Calculated properties

With GGA-PBEsol, we obtain for NiCu2Al in R-3m (+1.5% uniaxial strain along [0001]) a lattice constant a of 2.598 Å, a lattice constant c of 24.71 Å, a density of 7.339 g/cm³, a mean distance to the nearest neighbour of 2.526 Å, a shortest distance from Cu to its first shell of neighbours of 2.504 Å and a longest distance from Cu to its first shell of neighbours of 2.598 Å.

Calculations on HfZrTi2S8 in Cmm2 (+1% biaxial strain in the (001) plane) with GGA-PBE yield a lattice constant a of 8.580 Å, a lattice constant b of 8.590 Å, a lattice constant c of 7.090 Å, a density of 3.953 g/cm³, a mean distance to the nearest neighbour of 2.397 Å and a shortest distance from S to its first shell of neighbours of 2.325 Å.

With GGA-PBE, we obtain for CrB-type SrSi in Cmcm a lattice constant a of 4.811 Å, a lattice constant b of 11.39 Å, a lattice constant c of 4.047 Å, a density of 3.466 g/cm³, a mean distance to the nearest neighbour of 2.876 Å and a shortest distance from Sr to its first shell of neighbours of 3.259 Å. Measurements on it find a = 4.83, b = 11.33, c = 4.04 Å (diffraction, on the paper's own axes) and a density of 3.47 g/cm³ (CrB type (CaSi isotype), single crystal, X-ray density).

With GGA-PBE, we obtain for Na2SeO in P-6m2 (at 2.5 GPa) a lattice constant a of 4.205 Å, a lattice constant c of 9.528 Å, a density of 3.208 g/cm³, a mean distance to the nearest neighbour of 2.347 Å, a shortest distance from Se to its first shell of neighbours of 2.483 Å and a longest distance from Se to its first shell of neighbours of 2.860 Å.

With GGA-PBEsol, we obtain for La5Pb3Cl in P63/mcm a lattice constant a of 9.642 Å, a lattice constant c of 6.783 Å, a density of 8.220 g/cm³ and a mean distance to the nearest neighbour of 3.188 Å.

With r²SCAN, we obtain for KAu3S2 in C2/m (+1.5% uniaxial strain along [001]) a lattice constant a of 17.91 Å, a lattice constant b of 4.416 Å, a lattice constant c of 8.849 Å, a density of 7.298 g/cm³, a mean distance to the nearest neighbour of 2.471 Å and a shortest distance from S to its first shell of neighbours of 2.307 Å.

With GGA-PBEsol, we obtain for WTeMoO9 in P3m1 a lattice constant a of 5.363 Å, a lattice constant c of 6.564 Å, a density of 5.600 g/cm³, a mean distance to the nearest neighbour of 1.892 Å, a shortest distance from W to its first shell of neighbours of 1.896 Å and a longest distance from W to its first shell of neighbours of 1.901 Å.

With GGA-PBE, we obtain for Fe2Ni in P-3m1 (+2% biaxial strain in the (0001) plane) a lattice constant a of 2.572 Å, a lattice constant c of 6.196 Å, a density of 7.971 g/cm³, a mean distance to the nearest neighbour of 2.517 Å, a shortest distance from Ni to its first shell of neighbours of 2.517 Å and a longest distance from Ni to its first shell of neighbours of 2.572 Å.

Calculations on ZnS in P3m1 with r²SCAN yield a lattice constant a of 3.809 Å, a lattice constant c of 49.77 Å, a density of 4.140 g/cm³, a mean distance to the nearest neighbour of 2.332 Å and a shortest distance from Zn to another atom of 2.332 Å. In the lab, ZnS (phase not stated) shows a density of 4.09 g/cm³ (298 K, CVD).

Calculations on Sn3Se4Te2 in C2/m (at 1.5 GPa) with GGA-PBE yield a lattice constant a of 6.848 Å, a lattice constant b of 11.85 Å, a lattice constant c of 6.227 Å, a density of 6.097 g/cm³, a mean distance to the nearest neighbour of 2.765 Å and a mean distance from the Sn site to its 6 nearest neighbours of 2.815 Å.

With GGA-PBEsol, we obtain for MnCo4Ni3 in P-4m2 (+1% uniaxial strain along [001]) a lattice constant a of 3.493 Å, a lattice constant c of 6.973 Å, a density of 9.110 g/cm³, a mean distance to the nearest neighbour of 2.435 Å, a shortest distance from Co to its first shell of neighbours of 2.412 Å and a longest distance from Co to its first shell of neighbours of 2.525 Å.

With GGA-PBE, we obtain for HfZrNbN3 in Imm2 (-0.8% biaxial strain in the (001) plane) a lattice constant a of 3.169 Å, a lattice constant b of 4.462 Å, a lattice constant c of 9.692 Å, a density of 9.806 g/cm³, a mean distance to the nearest neighbour of 2.224 Å and a shortest distance from Hf to its first shell of neighbours of 2.207 Å.